DFT results

1. CuTaS₃ (Pnma), (001) biaxial strain, ε = -1.2%: PET-OMat-S+D3(BJ) (machine-learned potential) volume per atom 18.7 Å³ per atom; vs measured: unstrained CuTaS3 (Pnma): volume 19.80 Å³/atom (diffraction)
2. Ti₄Co₅Ni (P4/mmm), (110) biaxial strain, ε = +0.5%: GGA-PBEsol volume per atom 12.2 Å³ per atom
3. In₃Ag₅O₄ (C2/m), pressure: 5 GPa: SevenNet-l3i5 (machine-learned potential) volume per atom 16.6 Å³ per atom
4. Ga₂InB₃N₆ (R3), pressure: 3 GPa: rev-vdW-DF2 volume per atom 11.0 Å³ per atom
5. TiHfCN (R3m), uniaxially strained by -1.5% along [0001]: r2SCAN meta-GGA volume per atom 10.9 Å³ per atom
6. AgBS₂ (R3m): GGA-PBE volume per atom 16.7 Å³ per atom
7. Al8Te3Se3S2 (Pm): PBE+D3 volume per atom 27.2 Å³ per atom
8. Ga₃Sc₂AlPN₅ (P3): GGA-PBEsol volume per atom 13.3 Å³ per atom
9. Sr₂HfSnO₆ (I4/m), (001) biaxial strain, ε = -0.5%: GGA-PBEsol volume per atom 13.3 Å³ per atom
10. Lu₂ScAlO₆ (P4/mmm): SevenNet-0 (machine-learned potential) volume per atom 11.3 Å³ per atom
11. cubic KBH₄ (F-43m), uniaxially strained by +1% along [110]: GGA-PBE volume per atom 12.6 Å³ per atom; vs measured: unstrained KBH4 (P42/nmc): volume 12.01 Å³/atom (diffraction)
12. wurtzite SiGe (P6₃mc), (11-20) biaxial strain, ε = -2.4%: GFN1-xTB (tight binding) volume per atom 22.5 Å³ per atom
13. tetragonal HfO₂, (110) biaxial strain, ε = +2%: CHGNet 0.3.0+D3(BJ) (machine-learned potential) volume per atom 11.4 Å³ per atom; vs measured: unstrained HfO2 (P21/c): volume 11.53 Å³/atom (diffraction)
14. Ca₄Ni₂O₇ (Cmce): PBE+U volume per atom 12.4 Å³ per atom
15. Si₃C₂Ge (P3m1): WC volume per atom 12.9 Å³ per atom
16. In₄C₂Ge (R3m), pressure: 2 GPa: rev-vdW-DF2 volume per atom 20.0 Å³ per atom
17. BaPtP (P213), -3% uniaxial strain along [111]: GGA-PBEsol volume per atom 22.9 Å³ per atom
18. Al₆N₅As (Cm): GGA-PBE volume per atom 12.3 Å³ per atom
19. SnGeSi2O8 (Immm), -1% uniaxial strain along [100]: LAK volume per atom 9.3 Å³ per atom
20. BaSrTi₂O₆ (Amm2): rigid-ion Morse (force field) (remark: doubtful) volume per atom 12.4 Å³ per atom
21. Zr2TiMoSe8 (P2/m), -3% uniaxial strain along [010]: PBE+D3(BJ) volume per atom 21.4 Å³ per atom
22. MnRuCo₂Pb₂ (P-3m1), uniaxially strained by -0.75% along [1-100]: GGA-PBE volume per atom 15.9 Å³ per atom
23. GaAlSb2 (P-4m2): WC volume per atom 28.9 Å³ per atom
24. NiAs-type AuSn, uniaxially strained by -1% along [11-20]: PET-MAD-S 1.6 (machine-learned potential) volume per atom 22.9 Å³ per atom; vs measured: unstrained AuSn (P63/mmc): volume 22.35 Å³/atom (diffraction)
25. TaNbRu₆ (P4/mmm), (100) biaxial strain, ε = +0.75%: PET-OMat-S (machine-learned potential) volume per atom 14.9 Å³ per atom
26. alpha-PbO2-type SnO2 (Pbcn): r2SCAN meta-GGA volume per atom 11.9 Å³ per atom; vs measured: SnO2 (P42/mnm): volume 11.92 Å³/atom (diffraction)
27. SrMg₂CdH₈ (P-3m1): GGA-PBE (remark: doubtful) volume per atom 12.4 Å³ per atom
28. Ta₂O₅ (Cm): SevenNet-0 (machine-learned potential) volume per atom 13.2 Å³ per atom; vs measured: Ta2O5 (Pmmm): volume 12.73 Å³/atom (diffraction)
29. Sr₂TiReO₆ (Fm-3m): GGA-PBEsol volume per atom 11.9 Å³ per atom
30. IrPd₂Au₃ (C2/m), (100) biaxial strain, ε = -1.6%: BLYP volume per atom 17.6 Å³ per atom
31. TiTaO4 (Cmmm): GGA-PBEsol volume per atom 11.1 Å³ per atom
32. ThRu₂Si₂ (I4/mmm): MS2 volume per atom 16.9 Å³ per atom